First-principles data

We ran PBEsol on CdSnPSb (space group R3m) (at 4 GPa) and found that its computed VBM–CBM gap is 0.00 eV. We ran HSE06@PBE on HfSSe (space group P2/m) and found that its computed VBM–CBM gap is 1.17 eV. We ran HSEsol on ordered RuGe0.25Si0.75 (space group #146) (+4.5% biaxial strain in the (11-20) plane, other dimensions held) (remark: doubtful: the step to a band edge, which was taken from another method's bands, may not hold here) and found that its computed VBM–CBM gap is 0.49 eV. We ran PBE on NaLiNbO2 (space group P3m1) (at 5 GPa) and found that its computed VBM–CBM gap is 0.00 eV. We ran LDA on cubic CsGeBr3 and found that its computed VBM–CBM gap is 0.55 eV. We ran PBE on Al4AsN3 (space group #215) and found that its computed VBM–CBM gap is 0.00 eV. When ClF3 (space group #36) is calculated with PBE0, the computed VBM–CBM gap is 5.43 eV. Experiment gives unstrained WS2 (3R, R3m) an optical gap of 2.07 eV. We ran HSE06@PBE on 3R-WS2 (-3.6% biaxial strain in the (0001) plane) and found that its computed VBM–CBM gap is 1.47 eV. When SrFBr (space group P4/nmm) (on the lattice of SrFCl) is calculated with PBEsol, the computed VBM–CBM gap is 4.77 eV. When an isolated sheet of ZrSnS2Se2 (+1% biaxial strain in its plane) is calculated with LDA (VWN), the computed VBM–CBM gap is 0.00 eV. Experimentally, In2O3 (Ia-3) has a band gap of 2.61 eV (indirect). We ran PBE0@PBE on Rh2O3(II)-type In2O3 and found that its computed VBM–CBM gap is 3.12 eV. We ran PBE on WC-type TaC (space group P-6m2) (at 3 GPa) and found that its computed VBM–CBM gap is 0.00 eV. Experimentally, Ba2PbO4 (tetragonal, I4/mmm) has a band gap of 1.7 eV (powder). When Ba2PbO4 (space group #55) is calculated with HSE06@PBE, the computed VBM–CBM gap is 2.54 eV. When TlAlPAs (space group #31) is calculated with PBE, the computed VBM–CBM gap is 0.00 eV. As measured, unstrained Mg3As2 (cubic, Ia-3) has a band gap of 2.6 eV. When β-Mg3As2 (space group P-3m1) (-1% biaxial strain in the (10-10) plane) is calculated with GW (G0W0@PBE), the computed VBM–CBM gap is 1.27 eV. As measured, ScPdSb (F-43m) has a band gap of 0.23 eV. When half-Heusler ScPdSb is calculated with GW (G0W0@PBE), the computed VBM–CBM gap is 0.52 eV. We ran HSE06@PBE on MgHgSe2 (space group Pm) (+0.5% biaxial strain in the (001) plane) and found that its computed VBM–CBM gap is 1.33 eV. We ran PBEsol on Cs2AuMnCl6 (space group #164) and found that its computed VBM–CBM gap is 0.00 eV. In experiments on MoSSe (P3m1), the optical gap is 1.68 eV (film, 1 layer, photoluminescence). When MoSSe (space group P3m1) is calculated with HSE06@PBE, the computed VBM–CBM gap is 1.13 eV. We ran PW91+SOC on GaAlNP (space group #156) (-3% biaxial strain in the (0001) plane) and found that its computed VBM–CBM gap is 0.00 eV. We ran LAK on MgHgZnTe3 (space group Imm2) (+2% uniaxial strain along [010]) and found that its computed VBM–CBM gap is 1.28 eV. We ran PBEsol on Zn3S2Se (space group #119) and found that its computed VBM–CBM gap is 1.70 eV. We ran PBEsol on MnFe3Ni4 (space group P2/m) and found that its computed VBM–CBM gap is 0.00 eV. When ordered Mg0.5Hg0.5Cl2 (space group #115) is calculated with GW (G0W0@PBE), the computed VBM–CBM gap is 4.28 eV.